First-principles data

| formula | space group | case | theory | remark | result | lab value |
|---|---|---|---|---|---|---|
| AsSbSeTe2 | Imm2, no. 44 | - | MACE-MPA-0 (machine-learned potential) | - | ΔHf 0.0 eV/atom | - |
| α-titanium | P6_3/mmc, no. 194 | under biaxial strain of +2.4% in the (0001) plane, other dimensions fixed | GFN1-xTB (tight binding) | - | min. optical phonon freq. at Γ (imag. as negative) 149.9 cm⁻¹ | - |
| nickel monoxide (NiO) | R-3m, no. 166 | shear strain of +1.8% between the [11-20] and [1-100] directions | PBE | - | mean nearest-neighbor separation 2.085 Å; distance from nickel to the closest atom in its first coordination shell 2.085 Å; maximum first-shell bond length around nickel 2.107 Å | - |
| HfWSi2O8 | Pm, no. 6 | - | BLYP | doubtful | average DOS within approximately ±0.4 eV of the Fermi level 0.251 states/eV per atom | - |
| IrRu3 | Pmm2, no. 25 | - | LDA | - | average DOS within approximately ±0.2 eV of the Fermi level 0.837 states/eV per atom | - |
| Zn5S4Se | R3m, no. 160 | - | PBE+D3(BJ) | - | calculated energy gap 1.7 eV | - |
| Na2CoSnO4 | C2/m | - | r2SCAN | - | maximum site-projected spin moment 2.568 Bohr magnetons | - |
| CdMgS2 | P3m1, no. 156 | ε_[1-100] = +1%, uniaxial | PBE | - | static dielectric constant 8 | - |
| Mo3TiC4 | C2/m, no. 12 | +0.5% biaxial strain parallel to (001) | PBEsol | - | volume per atom 10 Å³/atom | - |
| Ga2NP | P3m1, no. 156 | +2% biaxial strain parallel to (0001) | PET-OMAD-S (machine-learned potential) | - | volume per atom 16 Å³/atom | - |
| HfBa2O4 | I4/mmm, no. 139 | - | PBEsol | - | volume per atom 16 Å³/atom | - |
| TiWRu2 | P4/mmm | - | PBEsol | - | average DOS within approximately ±0.2 eV of the Fermi level 0.720 states/eV per atom; mean magnitude of the group velocity on the Fermi surface 4.512 10⁵ m/s | - |
| Ti3MoW2Si3 | I4mm, no. 107 | - | PBEsol | - | average DOS within approximately ±0.2 eV of the Fermi level 0.812 states/eV per atom | - |
| Ga3B3N5As | P3m1, no. 156 | under 2 GPa | LDA | - | average DOS within approximately ±0.4 eV of the Fermi level 0.120 states/eV per atom | - |
| NaCl-type scandium monosulphide | - | - | PBEsol | - | volume per atom 17 Å³/atom | volume = 17.23 Å³/atom (diffraction) |
| Mo2NbW | Imm2, no. 44 | - | PET-OMat-S (machine-learned potential) | - | volume per atom 16 Å³/atom | - |